BiSbTe3 (space group R3m, No. 160), free-standing 2D crystal, 3-layer-thick film | HSE06@PBE | theoretical band gap 0.56 eV
zinc-blende AlP (space group F-43m), (110) surface, 7.7 Å film | GGA-PBE | theoretical band gap 1.43 eV [observed: bulk AlP (zincblende, F-43m): band gap = 2.45 eV (298 K, indirect)]
FeTi2P2Cl2 (010) (space group Cm, No. 8), 8.2 Å thick layer | GGA-PBEsol (remark: doubtful: the gap is so narrow that the bands may be crossed or inverted) | theoretical band gap 0.03 eV
BN (space group Fmm2, No. 42), free-standing 2D crystal, 2-layer-thick film | HSE06@PBE | theoretical band gap 5.40 eV [observed: BN (hexagonal, trilayer, P63/mmc): band gap = 6.2 eV (few layers, doped, 3 layers, 4.7 K, scanning tunnelling spectroscopy)]
LaH2, (111) film, about 10 Å thick, with N for the outermost H | GGA-PBEsol | theoretical band gap 0.00 eV
SbVSe4 (space group Imma), (110) surface, 10.3 Å film | GGA-PBE | theoretical band gap 0.00 eV
K2AgSbCl6 (space group Fm-3m) | PBE0@PBE | theoretical band gap 2.98 eV
SrLaGaO4 (100) (space group I4mm, No. 107), 3.8 Å thick layer | LAK | theoretical band gap 3.29 eV
ordered Ca0.5Sr0.5ZrO3 (space group Amm2, No. 38) | mBJ | theoretical band gap 4.58 eV
ZrB12 (space group Fm-3m), (001) surface, 3.7 Å film | GGA-PBEsol | theoretical band gap 0.00 eV [observed: bulk ZrB12 (Fm-3m): band gap = 0 eV (a metal, no gap)]
Ca2SbCl (space group P3m1, No. 156) | HSE06@PBE | theoretical band gap 1.90 eV
WMoVS6 (space group Cm, No. 8), free-standing 2D crystal, layer number N = 1 | vdW-DF-cx | theoretical band gap 0.00 eV